Calculated properties

rhombohedral SmNaO2 (No. 166)
functional: DFT-r2SCAN
remark: 4f moments left out
magnetic moment per atom: 0.0 Bohr magnetons per atom

Ga2BiP (I-42d)
functional: DFT-r2SCAN
magnetic moment per atom: 0.0 Bohr magnetons per atom

orthorhombic K2S3 (No. 36)
functional: r2SCAN+rVV10
magnetic moment per atom: 0.0 Bohr magnetons per atom

orthorhombic MgLi3 (No. 25)
functional: r2SCAN+rVV10
magnetic moment per atom: 0.0 Bohr magnetons per atom

orthorhombic Zr5Ge2Bi2 (No. 64)
functional: DFT-r2SCAN
magnetic moment per atom: 0.0 Bohr magnetons per atom

vulcanite CuTe
functional: rev-vdW-DF2
magnetic moment per atom: 0.0 Bohr magnetons per atom

BaZnIn (Pnma)
functional: r2SCAN+rVV10
magnetic moment per atom: 0.0 Bohr magnetons per atom

triclinic Ga16Cu15NaTe16S16 (No. 1)
functional: r2SCANh
magnetic moment per atom: 0.0 Bohr magnetons per atom

orthorhombic Sc5AsS4 (No. 71)
functional: DFT-r2SCAN
magnetic moment per atom: 0.0 Bohr magnetons per atom

NaScGe2O6 (C2/c)
functional: r2SCAN+rVV10
magnetic moment per atom: 0.0 Bohr magnetons per atom

monoclinic AgRh15Mn16Si16 (No. 8)
functional: DFT-r2SCAN
magnetic moment per atom: 1.3 Bohr magnetons per atom

tetragonal EuC2 (No. 139)
functional: DFT-r2SCAN
magnetic moment per atom: 0.0 Bohr magnetons per atom
lab value: saturation moment per atom 2.333 μB (magnetization)

monoclinic NbSn16Ca7O32 (No. 8)
functional: r2SCANh
remark: the magnetic order is undecided
magnetic moment per atom: 0.1 Bohr magnetons per atom

orthorhombic Sn6CuSr2 (No. 38)
functional: r2SCAN+rVV10
magnetic moment per atom: 0.0 Bohr magnetons per atom

tetragonal RuY2 (No. 140)
functional: DFT-r2SCAN
magnetic moment per atom: 0.0 Bohr magnetons per atom

Ti4In2CN (P-3m1)
functional: DFT-r2SCAN
magnetic moment per atom: 0.0 Bohr magnetons per atom